Computed values

GGA-PBE gives Ag3Cu3Sn2 (Pm) (+1.5% biaxial strain in the (001) plane) a calculated band gap of 0.00 eV.
r2SCAN+rVV10 gives BaK2S2 (P-3m1) a mean electron effective mass of 0.36 electron masses.
PET-OMAD-S+D3(BJ) (machine-learned potential) predicts that CaCdBr4 (P2/m) (+1.5% uniaxial strain along [001]) has an energy relative to the unstrained cell of 0.618 meV/atom and a uniaxial stress, positive in tension of 0.471 GPa.
GFN1-xTB (tight binding) gives Mo2SSe3 (P3m1) (+2% biaxial strain in the (0001) plane) (remark: doubtful: it relaxed to a cell whose proportions differ from the given one's by over 8%) an energy relative to the unstrained cell of 7.395 meV/atom and a mean in-plane stress, positive in tension of 2.976 GPa.
PBEsol+D3 gives Ba3AsPO8 (No. 160) (+4.5% axial strain along [0001] at fixed cross-section) a hole mass (harmonic mean over directions) of 2.768 m_e.
PET-MAD-S 1.6+D3(BJ) (machine-learned potential) gives Cs2AgSbCl6 (cesium silver antimony chloride) (No. 123) (ordered, space group P4/mmm, 67% unlike pairs) an energy relative to the Fm-3m order of 21.51 meV/atom.
GGA-PBE gives Mg5CdO6 (C2/m) (+1.5% biaxial strain in the (001) plane, other dimensions held) a hole mass (harmonic mean over directions) of 1.308 m_e.
GGA-PBE gives fcc palladium a bulk modulus of 168 GPa. As measured, it has a bulk modulus of 193 GPa (compressibility).
GGA-PBE predicts that TaVO4 (No. 115) (remark: without LO-TO splitting) has a highest zone-center phonon frequency of 680 cm⁻¹.
PET-OMat-S (machine-learned potential) predicts that zinc-blende aluminum antimonide has a volume of 30.2 Å³ per atom. In the lab, it shows a volume of 28.86 Å³/atom (diffraction).
GGA-PBEsol gives wurtzite InN (P63mc) (+1% biaxial strain in the (0001) plane) (remark: doubtful: the gap is so narrow that the bands may be crossed or inverted) a calculated band gap of 0.02 eV. When unstrained InN (wurtzite, P63mc) is measured, the band gap is 0.7 eV (298 K, approximate).
GGA-PBE predicts that Fe2RbS3 (No. 63) (under uniaxial strain of +1.6% in the [100] direction) has a longest distance from S to its first shell of neighbours of 2.192 Å and a mean transverse strain of -0.464 %.
TPSS predicts that tetragonal perovskite barium titanate (under uniaxial strain of +0.5% in the [001] direction) (remark: doubtful) has a hole mass (harmonic mean over directions) of 1.263 m_e.
DFT-LDA predicts that Al2YLaO6 (No. 123) has a volume of 10.0 Å³ per atom.
PBE+D3(BJ) predicts that AlSbO4 (aluminum antimonate) (No. 152) has a calculated band gap of 2.68 eV.
PET-MAD-S 1.6 (machine-learned potential) predicts that ordered Sn0.25Ge0.25Si0.5O2 (No. 12) has a shear modulus (Hill average) of 157.3 GPa and a Young's modulus (Hill average) of 392.6 GPa.
DFT-LDA predicts that AlNb2C MAX phase (remark: doubtful: it includes the strain energy of another functional's geometry) has a formation energy of -0.59 eV per atom.
PET-OMAD-S (machine-learned potential) predicts that Pb2Ge2C (Cm) has a bulk modulus of 31 GPa.
DFT-LDA gives ordered MgS0.2Te0.8 (No. 160) a mean electron effective mass of 0.21 electron masses.
GGA-PBE gives MgFeGe (P-62m) a net magnetic moment of 0.66 μB per atom.
GGA-PBEsol gives ordered Mo0.5W0.5N (No. 187) (under biaxial strain of +0.8% in the (10-10) plane) a volume of 10.1 Å³ per atom.
GGA-PBE predicts that a sheet of NbSnSe4 has a density of states within about 0.2 eV of the Fermi level of 0.435 states/eV per atom.
PET-OMAD-S (machine-learned potential) gives CdZnS2 (P-4m2) a formation energy of -0.72 eV per atom.
MACE-MPA-0 (machine-learned potential) predicts that Sc2AlLaO6 (No. 155) (remark: without LO-TO splitting) has a highest zone-center phonon frequency of 669 cm⁻¹.